Simulation summary

InGa₄PSb₄ [R3m], (11-20) facet, 8.6 Å thick film
functional: v2-sregTM
IP: 4.81 eV

AuCu₃Sn₂Bi₂ [P3m1], neutral gold-on-copper antisite defect (next to 1 Au, 1 Cu and 6 Sn), 32 atoms per supercell
functional: HSE06 hybrid DFT
N(E) within ~0.4 eV of E_F: 0.362 states/eV per atom

Sc₈P₃S₄ [C2/m]
functional: r2SCAN meta-GGA
N(E) within ~0.4 eV of E_F: 0.400 states/eV per atom

CaRuO₃ [Pnma], (001) facet, 7.9 Å thick film
functional: HSE06 hybrid DFT
N(E) within ~0.2 eV of E_F: 0.105 states/eV per atom
degree of spin polarisation around E_F: -100 %

In₆AlP₆Sb [R3m], neutral aluminum-on-phosphorus antisite defect (site 5 of 6), 42 atoms per supercell
functional: DFT (PBEsol)
remark: doubtful: it relaxed to a cell whose proportions differ from the given one's by over 8%
net spin magnetization integrated over the cell: 1.111 μB
maximum site-projected spin moment: 0.166 μB

CaSiN2 [I-42d], (110) surface, 5.5 Å film
functional: DFT-LDA
IP: 4.16 eV

Ag₂Al₇ [P-31m]
functional: EAM (force field)
remark: without LO-TO splitting
ω_max(Γ): 266 cm-1

AgIn, (100)-cut slab, ≈13-Å-thick layer with the outermost In substituted by Bi, indices in the ordered crystal's lattice basis
functional: HSE06 hybrid DFT
E_vac − E_F: 4.18 eV

Sc4AgZn [P4/mmm], (110) surface, 6.9 Å film
functional: HSE06 hybrid DFT
N(E) within ~0.2 eV of E_F: 0.785 states/eV per atom

HfCo6Zn5 [Cmmm], (010) surface, 18.2 Å film
functional: DFT (PBEsol)
E_vac − E_F: 4.76 eV

GaAlBN₃ [P2₁], germanium at the boron position, 1 out of 6
functional: DFT-LDA
remark: doubtful: it includes the strain energy of another functional's geometry
substitution energy E_sub: 4.81 eV

anti-CdI2-type Ti₂O, gold at the titanium position, with 5.56% gold
functional: HSE06 hybrid DFT
N(E) within ~0.4 eV of E_F: 0.300 states/eV per atom

MgCuSnS₄ [Imma], antimony at the magnesium position, 1 out of 4
functional: r2SCAN+SOC
N(E) within ~0.4 eV of E_F: 0.444 states/eV per atom

spinel Mg₂VO₄, silicon at the magnesium position, 1 out of 8
functional: mBEEF
remark: doubtful: it includes the strain energy of another functional's geometry
substitution energy E_sub: 0.76 eV

TiSnS4 [P-3m1], neutral S vacancy (site 4 of 4), 36-atom cell, from the pure elements
functional: PET-OMat-S+D3(BJ) (machine-learned potential)
E_form: 1.94 eV

Hf₅TaRu₆ [Immm], (001) facet, 6.8 Å thick film
functional: r2SCAN+SOC
N(E) within ~0.2 eV of E_F: 0.616 states/eV per atom

Rb3NiO2 [P42/mnm], (100) surface, 6.2 Å film
functional: DFT (PBEsol)
remark: doubtful
magnetization M: 0.18 μ_B/atom

PtSeTe [P2₁/m], neutral platinum-on-selenium antisite defect, 24 atoms per supercell
functional: DFT (PBEsol)
N(E) within ~0.4 eV of E_F: 0.302 states/eV per atom

trirutile Ta₂VO₆, selenium at the oxygen position (site 2 of 2), 1 out of 24
functional: N12
remark: not the ground state; doubtful: it includes the strain energy of another functional's geometry
substitution energy E_sub: 6.03 eV

SrRu₂Ge₂ [I4/mmm]
functional: WC
theoretical bandgap energy: 0.00 eV

Nb₃W₃Mo₂ [Immm]
functional: DFT (PBEsol)
lowest zone-center optical phonon frequency (negative if imaginary): 125.9 cm-1

Ir₂Co₂PtAl₅ [P-1]
functional: r2SCAN meta-GGA
cell parameter a: 4.059 Å
unit-cell parameter b: 5.138 Å
c lattice constant: 6.874 Å

K4PbF6 [R-3c], neutral Cu interstitial, 44-atom cell, from the pure elements
functional: DFT-LDA
remark: doubtful: it includes the strain energy of another functional's geometry
E_form: 2.05 eV

Y₆RhIn₂ [P-62m], neutral yttrium vacancy defect (14-fold site), relative to the pure elements, supercell of 27 atoms
functional: PET-OMat-S (machine-learned potential)
E_form: 1.78 eV

SrPdAuSn2 [P4/nmm], (100) surface, 4.7 Å film
functional: r2SCAN meta-GGA
remark: doubtful
N(E) within ~0.2 eV of E_F: 0.632 states/eV per atom

Pb₈Mg₂Te₅SSe₄ [Amm2]
functional: r2SCAN meta-GGA
remark: doubtful: the cell and its end members may not have kept one structure
excess enthalpy over a mechanical mixture of I4mm Pb₄MgS₃Se₂ and I4mm Pb₄MgTe₃Se₂: 19.08 meV/atom

Ca4Y3ScTe8 [R-3m]
functional: optB88-vdW
N(E) within ~0.4 eV of E_F: 0.506 states/eV per atom

Hf₂Zr₅TiC₄N₄ [C2/m]
functional: HSE06 hybrid DFT
remark: doubtful: it includes the strain energy of another functional's geometry
excess enthalpy over a mechanical mixture of R-3m HfTi₃C₂N₂ and R-3m HfZr₃C₂N₂: 26.20 meV/atom

Ag₂HgSiS₄ [Pmn2₁], gallium at the mercury position, 1 out of 4
functional: DFT (PBEsol)
remark: doubtful
theoretical largest eigenvalue gap in the neighborhood of the Fermi level: 0.455 eV

LaVN₂ [P3₁21]
functional: DFT (PBEsol)
remark: without LO-TO splitting
ω_max(Γ): 774 cm-1

ordered Hf₀.₂₅Zr₀.₇₅N [P4/mmm], (110) facet, 11.4 Å thick film
functional: PET-OMAD-S (machine-learned potential)
surface energy: 1.43 J/m²

tetragonal scheelite BiVO4 [I41/a]
functional: PBEsol+U
mean atomic volume: 12.8 Å³/atom
lab value: BiVO4 (Pbcn): volume 13.51 Å³/atom (diffraction)